| Compound | Space group | Case | Functional | Remark | Result | observed |
|---|---|---|---|---|---|---|
| rhombohedral Cd3ZnS4 | R-3m, #166 | pressurized to 8 GPa | r²SCAN | - | strong-absorption onset (α = 10 μm⁻¹) 3.261 eV; reflectivity at 589 nm 25.80 %; 589 nm refractive index 3.064; extinction coefficient at 589 nm 0.010; 193 nm refractive index 1.701; extinction coefficient at 193 nm 2.265 | - |
| tetragonal Mg2Ta2Sc | I4/mmm, #139 | - | PBEsol | - | incompressibility 83 GPa | - |
| orthorhombic In3GaAs3Sb | Amm2, #38 | in the In3GaP3Sb lattice | PBEsol | doubtful: the gap is so narrow that the bands may be crossed or inverted | calculated minimum direct energy gap 0.033 eV | - |
| orthorhombic In2Al3As3Sb2 | Imm2, #44 | biaxially strained by +1.5% in the (001) plane, cell otherwise fixed | HSE06 | - | calculated minimum direct energy gap 0.933 eV; E(ε) − E(0) 5.096 meV atom⁻¹; half-trace of the in-plane stress tensor (compression negative) 1.931 GPa | - |
| orthorhombic chlorine | Cmce, #64 | pressurized to 3 GPa | r²SCAN+D3(BJ) | - | volume per atom 22.1 A^3/atom | Cl (Cmce) at ambient pressure: volume 28.86 Å³/atom (113 K, diffraction) |
| rhombohedral Y2AsPO6 | R3m, #160 | - | HSE06 | - | calculated VBM–CBM gap 4.87 eV | - |
| Y2Ni4In3 | P-3m1 | - | SevenNet-l3i5 (machine-learned potential) | without LO-TO splitting | highest phonon wavenumber at q = 0 (without LO–TO splitting) 187 cm^-1 | - |
| 2H-niobium disulphide | P63/mmc, #194 | ε = +1.5% along [1-100], all other strain components zero | GFN1-xTB (tight binding) | doubtful: it relaxed to a cell whose proportions differ from the given one's by over 8% | D(E) averaged from about 0.2 eV below to about 0.2 eV above E_F 1.419 states/eV per atom; E(ε) − E(0) 0.261 meV atom⁻¹; uniaxial stress (tension positive) 0.676 GPa | - |
| rhombohedral Sc2Ir3Sn2 | R3m, #160 | - | r²SCAN | - | lattice parameter along the a axis 4.509 Å; length of lattice vector c 21.89 Å; ρ 11.69 g/cm³; mean distance to the closest neighbouring atom 2.721 Å | - |
| Mg2Y3In | P-3m1 | - | PET-OMat-S (machine-learned potential) | - | volume per atom 27.0 A^3/atom | - |
| ScAuV2O7 | C2 | - | r²SCAN | doubtful | hole effective mass (harmonic mean over directions) 2.110 m0 | - |
| cubic Nb4CuTe8 | F-43m, #216 | - | PBEsol | - | volume per atom 25.4 A^3/atom | - |
| orthorhombic Ni4Ru3Al | Pmmm, #47 | under biaxial strain of +0.75% in the (001) plane | PET-OMAD-S (machine-learned potential) | - | volume per atom 12.0 A^3/atom | - |
| cubic Cs3SF | Pm-3m, #221 | - | HSE06 | - | calculated minimum direct energy gap 2.926 eV; median of the optical transition energies 7.492 eV | - |
| chalcopyrite AgInSe2 | I-42d | +1.6% uniaxial strain along [001] | r²SCAN | - | median of the optical transition energies 4.105 eV; E(ε) − E(0) 0.484 meV atom⁻¹; uniaxial stress (tension positive) 0.361 GPa | - |
| orthorhombic VFe2C | Pna21, #33 | - | r²SCAN | doubtful | volume per atom 10.1 A^3/atom | - |
| rhombohedral BaNiS2O8 | R-3, #148 | - | PBEsol | - | ΔE_f -1.79 eV/atom | - |
| tetragonal In4GaN5 | I4/m, #87 | under uniaxial strain of +1.6% in the [100] direction | HSE06 | - | volume per atom 12.0 A^3/atom | - |
| monoclinic In3Al2PSb4 | C2, #5 | under biaxial strain of -3% in the (001) plane | WC | - | hole effective mass (harmonic mean over directions) 0.120 m0 | - |
| V12Mo2SiGe | Fm-3 | - | r²SCAN | - | volume per atom 13.6 A^3/atom | - |
| cubic Mo15Co | Pm-3m, #221 | ε = +1.5% along [111], all other strain components zero | SevenNet-0 (machine-learned potential) | - | E(ε) − E(0) 2.778 meV atom⁻¹; uniaxial stress (tension positive) 3.760 GPa | - |
| rhombohedral InAl6P7 | R3m, #160 | under uniaxial strain of +2% in the [11-20] direction | PBEsol | - | hole effective mass (harmonic mean over directions) 0.386 m0; E(ε) − E(0) 2.946 meV atom⁻¹; uniaxial stress (tension positive) 2.235 GPa | - |
| rutile (titania) | - | - | PBEsol | - | ΔE_f -3.11 eV/atom | formation enthalpy -942 kJ/mol (rutile, 298 K) |
| tetragonal Ir3Pd2 | I4/mmm, #139 | - | PBEsol+DMFT | - | largest lasting magnetic moment of any d shell in the paramagnetic regime 0.048 μ_B; largest unscreened (instantaneous) d-shell local moment 0.806 μ_B; ratio of the quasiparticle effective mass to the band mass 1.030 | - |